{"formula": "silver aluminum disulfide", "sg": "No. 156", "case": "Bi_S (4-fold site), 12.5% Bi", "xc": "PBE0", "calculated width of the largest electronic gap close to EF [eV]": 0.311, "calculated ε(lowest unoccupied) − ε(highest occupied) [eV]": 0.000, "experiment": "undoped AgAlS2 (I-42d): band gap 3.13 eV (single crystal, room-temperature gap)"}
{"formula": "MoIr₆Ga", "sg": "No. 123", "xc": "OFR2", "formation energy from the elements [eV/atom]": -0.3}
{"formula": "(010) MgVO₃ surface", "sg": "No. 63", "case": "10.1 Å film", "xc": "HSE06", "calculated energy gap [eV]": 3.7}
{"formula": "(110) Ca₄YIn₅ surface", "sg": "No. 123", "case": "5.4 Å film", "xc": "HSE06", "calculated energy gap [eV]": 0.0}
{"formula": "CsCd₄P₃", "sg": "No. 123", "case": "Ge_P (4-fold site), 1 in 12", "xc": "HSE12s", "calculated ε(lowest unoccupied) − ε(highest occupied) [eV]": 0.000, "max. atomic spin moment ms [μB]": 0.245}
{"formula": "Pt₂PdF₉", "sg": "No. 150", "case": "neutral V_Pt, 36-atom cell", "xc": "PBEsol", "remark": "doubtful: a missing or small moment may come from starting with too little spin, or none", "electronic density of states near the Fermi level (within about 0.4 eV) [states/eV per atom]": 0.534}
{"formula": "(101̄0) BaTaSe₃ surface", "sg": "No. 194", "case": "6.1 Å film", "xc": "vdW-DF-cx", "calculated energy gap [eV]": 0.0}
{"formula": "RuNi₅", "sg": "No. 38", "xc": "HSE06", "net magnetic moment μ [μB/atom]": 1.0}
{"formula": "Ba3SrAu6", "sg": "Amm2", "xc": "r2SCAN", "electronic density of states near the Fermi level (within about 0.4 eV) [states/eV per atom]": 0.458, "ΔH_mix relative to Ba₂Au₃ (Cmcm) and Sr₂Au₃ (Cmcm) [meV atom⁻¹]": 18.98}
{"formula": "Cd7Se6Te", "sg": "I-4m2", "xc": "r2SCAN", "lattice parameter along the a axis [Å]": 4.389, "lattice constant c [Å]": 43.17}
{"formula": "WRu₆Al₅", "sg": "No. 65", "case": "neutral W_Al (site 3 of 3), 36-atom cell", "xc": "PBEsol", "electronic density of states near the Fermi level (within about 0.4 eV) [states/eV per atom]": 0.426}
{"formula": "ordered Mg₀.₅Hg₀.₅Te", "sg": "No. 31", "case": "Cd_Hg, 1 in 8", "xc": "HSE06", "substitutional energy [eV]": -0.6}
{"formula": "Ag₂HgSnSTe₃", "sg": "No. 8", "case": "Pb_Sn, 1 in 4", "xc": "r2SCAN", "lattice parameter along the a axis [Å]": 8.840, "unit-cell parameter b [Å]": 9.038, "lattice constant c [Å]": 7.689, "⟨dNN⟩ (dopant site, 4-fold coordination) [Å]": 2.819, "volume change per atom [%]": 0.664}
{"formula": "Pd₂ZnIn", "sg": "No. 123", "case": "Mg_In, 1 in 8", "xc": "GAM", "electronic density of states near the Fermi level (within about 0.4 eV) [states/eV per atom]": 0.369}
{"formula": "SrGa₄O₇", "sg": "No. 15", "case": "Sn_Ga (site 1 of 2), 1 in 8", "xc": "HSE06", "remark": "doubtful: it includes the strain energy of another functional's geometry", "substitutional energy [eV]": 3.0}
{"formula": "MgGaAlSe2Te2", "sg": "P1", "xc": "GW (G0W0 from PBE)", "calculated width of the largest electronic gap close to EF [eV]": 2.712, "calculated ε(lowest unoccupied) − ε(highest occupied) [eV]": 2.712}
{"formula": "(101̄0) cobalt monoxide surface", "sg": "No. 186", "case": "7.0 Å film", "xc": "r2SCAN", "remark": "not the ground state", "max. atomic spin moment ms [μB]": 2.587}
{"formula": "Nb4AsP3", "sg": "Cm", "case": "C substituting for As (site 1 of 2), 1 in 4", "xc": "PET-OMat-S (machine-learned potential)", "substitutional energy [eV]": 2.0}
{"formula": "Bi₂SSeI₂", "sg": "No. 6", "xc": "r2SCAN+D3(BJ)", "calculated direct gap Eg,dir [eV]": 1.937}
{"formula": "Zr₂TiS₆", "case": "freestanding sheet", "xc": "LDA", "VBM depth below vacuum [eV]": 6.4}
{"formula": "(100) VNi₃ surface", "sg": "No. 59", "case": "8.1 Å film", "xc": "SOGGA", "electronic density of states near the Fermi level (within about 0.2 eV) [states/eV per atom]": 0.898}
{"formula": "Hf₃IrAu₂Al₃", "sg": "No. 189", "xc": "LDA", "electronic density of states near the Fermi level (within about 0.2 eV) [states/eV per atom]": 0.520}
{"formula": "HgZnS2", "sg": "Cm", "case": "(010) surface, 9.8 Å film", "xc": "PBEsol", "VBM depth below vacuum [eV]": 5.8}
{"formula": "(010) AuNi₃Sn₃ surface", "sg": "No. 8", "case": "10.0 Å film", "xc": "HSE06", "remark": "doubtful: it includes the strain energy of another functional's geometry", "specific surface energy [J/m²]": 1.2}